revPBE+D3 gives tetragonal WSi2 (space group I4/mmm) a bulk modulus of 246 GPa. As measured, WSi2 (I4/mmm) has a bulk modulus of 222 GPa. rev-vdW-DF2 predicts that antifluorite lithia has a bulk modulus of 82 GPa. Experimentally, it has a bulk modulus of 75 GPa (antifluorite (alpha), powder XRD under pressure). AM05 gives lithium fluoride (LiF) (space group Fm-3m, no. 225) a bulk modulus of 67 GPa. Experiment gives it a bulk modulus of 67 GPa (298 K). BEEF-vdW gives infinite-layer NiLaO<sub>2</sub> a bulk modulus of 139 GPa. PBE+D3 predicts that Ca(OH)2 (space group P-3m1) has a bulk modulus of 39 GPa. In the lab, it shows a bulk modulus of 37.8 GPa (powder, static compression). BEEF-vdW predicts that C15 Laves phase V<sub>2</sub>Ta has a bulk modulus of 198 GPa. When it is measured, the bulk modulus is 194 GPa (resonant ultrasound spectroscopy). HSE06+D3 predicts that europium iron garnet (Eu<sub>3</sub>Fe<sub>5</sub>O<sub>12</sub>) (space group Ia-3d, no. 230) has a bulk modulus of 168 GPa. In experiments on it, the bulk modulus is 155 GPa (garnet, single crystal, 298 K, from single-crystal stiffnesses). GGA-PBE gives Bi12GeO20 (space group I23) a bulk modulus of 50 GPa. Experimentally, it has a bulk modulus of 63 GPa (powder, synchrotron X-ray diffraction under pressure). PBE+D3 gives cubic BAs (space group F-43m) a bulk modulus of 139 GPa. Measurements on BAs (F-43m) find a bulk modulus of 142 GPa (cubic, single crystal). revPBE+D3 gives dolomite (calcium magnesium carbonate) a bulk modulus of 90 GPa. In the lab, CaMg(CO3)2 (R-3) shows a bulk modulus of 94.9 GPa (dolomite, single crystal, 298 K, adiabatic). PET-OMat, Reuss's bound at 300 K, on a structure that the potential relaxed and DFT didn't predicts that otavite (cadmium carbonate) has a bulk modulus of 78 GPa. Experimentally, it has a bulk modulus of 97 GPa (calcite structure, powder, 300 K, high-pressure energy-dispersive XRD). BEEF-vdW gives A15 V<sub>3</sub>Ge (space group Pm-3n, no. 223) a bulk modulus of 184 GPa. Experiment gives V3Ge (Pm-3n) a bulk modulus of 176.7 GPa (A15, 4 K, adiabatic). r²SCAN gives boron carbide (B<sub>4</sub>C) (space group Cm, no. 8) a bulk modulus of 246 GPa. In the lab, B4C (rhombohedral, R-3m) shows a bulk modulus of 254 GPa (298 K). r2SCAN, Reuss's bound, as under hydrostatic pressure predicts that CeRhAs (space group Pnma) has a bulk modulus of 94 GPa. Experiment gives it a bulk modulus of 70 GPa (250 K, synchrotron powder XRD in a diamond anvil cell to 2.5 GPa). rVV10 gives perovskite barium tin oxide a bulk modulus of 136 GPa. When it is measured, the bulk modulus is 178 GPa (cubic perovskite, powder, high-pressure x-ray diffraction). BLYP predicts that A15 trimolybdenum silicide has a bulk modulus of 221 GPa. GGA-PBE gives alpha-Sn (space group Fd-3m) a bulk modulus of 36 GPa. As measured, it has a bulk modulus of 42.5 GPa (semiconducting form). AM05 predicts that rock-salt tantalum monocarbide has a bulk modulus of 349 GPa. In experiments on it, the bulk modulus is 330 GPa. LDA, Reuss's bound, as under hydrostatic pressure predicts that triclinic copper(II) tungstate has a bulk modulus of 100 GPa. In experiments on it, the bulk modulus is 139 GPa (triclinic cuproscheelite, high-pressure powder x-ray diffraction). LDA, Reuss's bound, as under hydrostatic pressure predicts that siderite (FeCO3) (space group R-3c) has a bulk modulus of 132 GPa. Measurements on it find a bulk modulus of 117 GPa (siderite, 300 K). AM05, Reuss's bound, as under hydrostatic pressure gives tetragonal CsPb2Br5 (space group I4/mcm) a bulk modulus of 10 GPa. Experimentally, it has a bulk modulus of 11.5 GPa (tetragonal layered, high-pressure diffraction). vdW-DF-cx gives wurtzite-derived beryllium silicon nitride a bulk modulus of 223 GPa. PBE+D3 gives bcc Fe (space group Im-3m) a bulk modulus of 213 GPa. As measured, Fe (Im-3m) has a bulk modulus of 160 GPa (approximate). rVV10 gives lead bromofluoride (PbBrF) (space group P4/nmm, no. 129) a bulk modulus of 48 GPa. GGA-PBEsol gives beta-HfB<sub>2</sub>O<sub>5</sub> a bulk modulus of 232 GPa. In the lab, HfB2O5 (P21/c) shows a bulk modulus of 223 GPa (single crystal, synchrotron single-crystal X-ray diffraction in a diamond anvil cell). vdW-DF2 gives bismuth-I a bulk modulus of 21 GPa. In the lab, it shows a bulk modulus of 34.23 GPa (single crystal, 4.2 K, from ultrasonic pulse-echo elastic constants). optB88-vdW gives Mg<sub>7</sub>Si<sub>4</sub>O<sub>16</sub>H<sub>2</sub> (space group C2, no. 5) a bulk modulus of 139 GPa. In the lab, Mg1.75SiH0.5O4 (alloy, wadsleyite, Imma) shows a bulk modulus of 153 GPa (single crystal, hydrous; K0' fixed at 4, single-crystal X-ray diffraction). r2SCAN+rVV10 gives dysprosium vanadate (DyVO<sub>4</sub>) (space group I4<sub>1</sub>/amd, no. 141) a bulk modulus of 151 GPa. When it is measured, the bulk modulus is 140 GPa (from the elastic constants). revPBE gives chalcopyrite copper aluminum sulfide (space group I-42d, no. 122) a bulk modulus of 74 GPa. When CuAlS2 (I-42d) is measured, the bulk modulus is 94 GPa (chalcopyrite). SCAN gives barium hexaboride (BaB<sub>6</sub>) (space group Pm-3m, no. 221) a bulk modulus of 154 GPa. PBEsol, Reuss's bound at 300 K, on the crystal relaxed again in that gives spinel MnFe2O4 (space group Fd-3m) a bulk modulus of 161 GPa. Experiment gives it a bulk modulus of 185 GPa (spinel). PET-OMAD, Reuss's bound at 300 K, on a structure that the potential relaxed and DFT didn't gives fcc rhodium metal a bulk modulus of 286 GPa. Measurements on it find a bulk modulus of 270.4 GPa (298 K, isothermal).